Within rev-vdW-DF2, HfSeTe [P3m1] is found to have an average volume per atom of 27.9 Å^3/atom. CuInO₂ [P4mm] was studied in PBE+D3(BJ), where its average volume per atom equals 12.1 Å^3/atom. In experiments on CuInO2 (R-3m), the volume is 13.60 Å³/atom (diffraction).